DFT results

According to r2SCAN, Pb₄SSe₂Te in R3m, #160 has a calculated smallest direct gap of 0.790 eV. At the GW (G₀W₀@HSE06) level, wurtzite BeO in P6₃mc, #186 shows a calculated smallest direct gap of 11.04 eV. As measured, it has a band gap of 10.5 eV (wurtzite, approximate value). According to GW (G₀W₀@r²SCAN), B₅P₂AsBi₂ in C2, #5 (10 GPa) has a calculated smallest direct gap of 2.124 eV. According to GW (G₀W₀@r²SCAN), chalcopyrite BeSiAs₂ has a calculated smallest direct gap of 1.657 eV. At the r2SCAN level, PbIn₂CaCl₆ in R3, #146 shows a calculated smallest direct gap of 3.780 eV. At the HSE06 level, Al₂InNAs₂ in I4̄m2, #119 shows a calculated smallest direct gap of 0.322 eV. According to LDA, BaCa2SeO6 in R-3 (+1% biaxial strain in the (0001) plane) has a calculated smallest direct gap of 2.761 eV. According to r2SCAN, AlIn2GaO6 in P-6m2 has a calculated smallest direct gap of 2.824 eV. According to evGW@r²SCAN, Ga2AlBP4 in P-42m (on the lattice of Ga2AlBAs4) has a calculated smallest direct gap of 2.203 eV. According to vdW-DF-cx, ZnMg₃O₄ in P6̄m2, #187 (uniaxially strained by +3% along [112̄0], zero transverse strain) has a calculated smallest direct gap of 2.614 eV. At the HSE06 level, BiCaO₂Cl in P2₁/m, #11 shows a calculated smallest direct gap of 4.944 eV. According to HISS, GaInAg₂Te₄ in I4̄2m, #121 has a calculated smallest direct gap of 0.884 eV. When AgGa0.5In0.5Te2 (alloy, I-42d) is measured, the band gap is 1.14 eV (film, optical absorption). According to r²SCAN+SOC, ScGaLi₂O₄ in I4̄, #82 (in the unit cell of Li₂GaAlO₄) has a calculated smallest direct gap of 5.482 eV. According to vdW-DF2, CsNCO in R3m, #160 has a calculated smallest direct gap of 3.857 eV. At the HISS level, MgSbSe₂I in C2/m, #12 (uniaxially strained by -0.8% along [100]) shows a calculated smallest direct gap of 2.177 eV. At the r2SCAN level, Al₃BN₄ in P4̄3m, #215 shows a calculated smallest direct gap of 3.972 eV.